* Zn4RbAs3 [#123], -1.6% strain applied along the [110] axis: rev-vdW-DF2 computed energy band gap 0.00 eV [observed: unstrained Zn4RbAs3 (P4/mmm): band gap 0.58 eV (polycrystal, Arrhenius fit of intrinsic resistivity above 595 K)]
* Ba2Au3Bi3O8 [R32]: PBE average DOS within approximately ±0.4 eV of the Fermi level 0.332 states/eV per atom
* CuLi2NaO2 [#107]: PBEsol volume per atom 11.6 Å³/atom
* ordered In0.75Ga0.25P [#115], biaxial ε_∥ = +1.6%, (001) plane: PBE unit cell dimension a 4.194 angstrom, unit-cell parameter c 11.54 angstrom, ρ 4.403 g/cc, ⟨d_NN⟩ 2.530 angstrom, shortest P–X distance (X in the first shell) 2.454 angstrom, largest P–ligand distance in the first coordination shell 2.580 angstrom
* AlGaBiInSb4 [#39], biaxial ε_∥ = -1%, (100) plane: r2SCAN average DOS within approximately ±0.4 eV of the Fermi level 0.200 states/eV per atom, energy difference ΔE with respect to the unstrained lattice 1.435 meV atom⁻¹, half-trace of the in-plane stress tensor (compression negative) -0.627 GPa
* TiZrHfN3 [#156], -1% strain applied along the [0001] axis: PET-MAD-S 1.6 (machine-learned potential) energy difference ΔE with respect to the unstrained lattice 0.962 meV atom⁻¹, stress along the uniaxial loading direction (positive for tension) -2.784 GPa
* HfW2TiO8 [P2/m]: MACE-MPA-0 (machine-learned potential) (remark: doubtful: it relaxed to a cell whose proportions differ from the given one's by over 8%; without LO-TO splitting) highest-frequency Γ mode without LO–TO splitting 671 cm⁻¹
* Ag2Ga2SeTe3 [Fmm2]: rev-vdW-DF2 (remark: doubtful: it includes the strain energy of another functional's geometry) ΔH_f -0.10 eV per atom
* cubic SrHfO3 [Pm-3m], +1.6% uniaxial strain along [110], other dimensions held: SevenNet-0 (machine-learned potential) energy difference ΔE with respect to the unstrained lattice 3.226 meV atom⁻¹, stress along the uniaxial loading direction (positive for tension) 4.499 GPa
* beta-quartz silicon dioxide, +1.5% strain applied along the [1-100] axis: PBE volume per atom 14.1 Å³/atom [observed: unstrained SiO2 (P6222): volume 13.23 Å³/atom (diffraction)]
* TiSmO2S [#123]: MACE-MPA-0 (machine-learned potential) ΔH_f -2.52 eV per atom
* tantalum digermanide [#139], under 9 GPa: PBEsol (remark: doubtful) average electron speed at the Fermi level 7.045 10⁵ m/s
* BiSbTe3, 2D sheet, +0.5% in-plane biaxial strain: PBEsol+D3(BJ) EA 4.24 eV
* ordered Mg0.5Hg0.5S [#160], ε = -2.4% along [11-20], all other strain components zero: PBE+D3 computed lowest direct bandgap 0.930 eV
* ordered Pt3In0.5Al0.5 [#123], under 1.5 GPa: PBEsol average DOS within approximately ±0.2 eV of the Fermi level 0.708 states/eV per atom
* ordered GaP0.2As0.8 [#160]: GFN1-xTB (tight binding) volume per atom 23.7 Å³/atom
* ordered Cd0.5Zn0.5S [#156], biaxial ε_∥ = +3%, (0001) plane: PET-OMat-S (machine-learned potential) energy difference ΔE with respect to the unstrained lattice 13.09 meV atom⁻¹, half-trace of the in-plane stress tensor (compression negative) 2.911 GPa
* CuAu-ordered Ga0.5Al0.5N [#115]: LDA ρ 4.886 g/cc, ⟨d_NN⟩ 1.890 angstrom, unit cell dimension a 3.111 angstrom, unit-cell parameter c 4.379 angstrom, smallest separation between any gallium atom and another atom 1.929 angstrom
* Fe2Co3Ga [P4/mmm]: PET-OMat-S (machine-learned potential) volume per atom 11.7 Å³/atom
* ordered Mg0.5Zn0.5O [#166], lattice parameters set to MgMnO2 values: PET-OMat-S (machine-learned potential) (remark: without LO-TO splitting) highest-frequency Γ mode without LO–TO splitting 483 cm⁻¹
* Y2AsPO8 [#122]: MACE-MPA-0 (machine-learned potential) volume per atom 26.6 Å³/atom
* ordered Cd0.2Hg0.8Se0.2Te0.8 [#166]: MACE-MPA-0 (machine-learned potential) volume per atom 28.5 Å³/atom
* BiRu2LaO6 [#155]: WC average DOS within approximately ±0.2 eV of the Fermi level 0.526 states/eV per atom, DOS spin polarization near E_F -66.69 %, maximum local spin moment 0.575 μ_B
* Al2CuAg2Ir [#115]: MS2 (remark: doubtful) average DOS within approximately ±0.2 eV of the Fermi level 0.344 states/eV per atom